## cubic SnH4 (space group I-43m)
B3PW91 results
computed smallest direct gap: 7.840 eV

## monoclinic C4H9PO4Se (space group Pc), at a pressure of 2 GPa
PBEsol+D3(BJ) results
computed smallest direct gap: 3.367 eV

## chalcopyrite GaAgS2 (space group I-42d)
hybrid DFT (HSE06) results
computed smallest direct gap: 2.276 eV
hole mass (harmonic mean over directions): 0.557 m_e
median energy of the optical transitions: 6.987 eV
experiment: band gap = 2.55 eV (chalcopyrite)

## ZnGaAlSe2TeS (space group P1)
evGW@r²SCAN results
computed smallest direct gap: 2.919 eV

## monoclinic SrN6 (space group P21/m), using the BaN6 cell parameters
SOGGA11-X results
computed smallest direct gap: 6.976 eV

## B20 RuGe (space group P213), under uniaxial strain of +0.75% in the [001] direction
hybrid DFT (HSE06) results
remark: doubtful
computed smallest direct gap: 0.660 eV
experiment: unstrained RuGe (B20 cubic, P213): band gap = 0.15 eV (ceramic, electrical resistivity)

## γ-Si3N4, under uniaxial strain of +1.6% in the [110] direction
GFN1-xTB (tight binding) results
computed smallest direct gap: 4.298 eV
experiment: unstrained Si3N4 (cubic spinel, Fd-3m): band gap = 4.8 eV (powder, soft X-ray absorption and emission spectroscopy)

## hexagonal BP (space group P63/mmc), +1.5% biaxial strain parallel to (0001), zero out-of-plane strain
B1WC results
computed smallest direct gap: 1.516 eV
experiment: BP (F-43m): smallest direct gap = 4.25 eV (film, photo- and electroreflectance)

## monoclinic SnCd3Si2O8 (space group C2/m), using the Mg3SnSi2O8 cell parameters
DFT (LDA) results
computed smallest direct gap: 1.935 eV

## monoclinic ScInGe2O7 (space group C2), using the YScGe2O7 cell parameters
MS1 results
computed smallest direct gap: 3.246 eV

## rhombohedral ZnPb3S3Se (space group R3m)
hybrid DFT (HSE06) results
computed smallest direct gap: 0.819 eV

## scheelite-type ZrGeO4, (001) in-plane biaxial strain of -1.5%
hybrid DFT (HSE06) results
computed smallest direct gap: 6.253 eV
energy relative to the unstrained cell: 7.610 meV/atom
mean in-plane stress, positive in tension: -7.679 GPa

## AgCd2GaS4 (space group Pmn21), -1.5% biaxial strain in the (001) plane
hybrid DFT (HSE06) results
computed smallest direct gap: 2.224 eV
experiment: unstrained AgCd2GaS4 (orthorhombic, Pmn21): optical gap = 2.15 eV (300 K)

## monoclinic HfGeO4 (space group C2/m), using the TiGeO4 cell parameters
evGW0@r²SCAN results
computed smallest direct gap: 6.735 eV
median energy of the optical transitions: 13.23 eV

## CH5NSe2 (space group Pc), at 4 GPa
HSE06+D3 results
computed smallest direct gap: 1.675 eV

## hexagonal Sb2O3 (space group P63mc)
DFT (r2SCAN) results
computed smallest direct gap: 1.210 eV
experiment: Sb2O3 (orthorhombic, Pccn): optical gap = 3.3 eV

## orthorhombic HgCl2 (space group Cmc21), using the HgBr2 cell parameters
DFT (LDA) results
computed smallest direct gap: 2.784 eV
experiment: unstrained HgCl2 (Pnma): optical gap = 4.45 eV (300 K, optical absorption edge)

## tetragonal NaRbPo (space group P4/nmm)
mBEEF results
computed smallest direct gap: 1.965 eV

## BaSrAg2O8 (space group P1)
MN15 results
computed smallest direct gap: 4.290 eV

## C16H16N2Se4 (space group P-1)
DD-RSH-CAM results
computed smallest direct gap: 3.257 eV

## tetragonal SnSi4 (space group I-4m2)
hybrid DFT (HSE06) results
computed smallest direct gap: 0.786 eV

## monoclinic Ba2Si3O8 (space group P21), (001) in-plane biaxial strain of +1.5%
GW (G₀W₀@PBEsol) results
computed smallest direct gap: 6.683 eV

## tetragonal CdPb4S4Te (space group I4/m), under uniaxial strain of +0.5% in the [100] direction
MS1 results
computed smallest direct gap: 1.170 eV

## monoclinic ThK4O4 (space group C2/m)
DFT (r2SCAN) results
computed smallest direct gap: 1.881 eV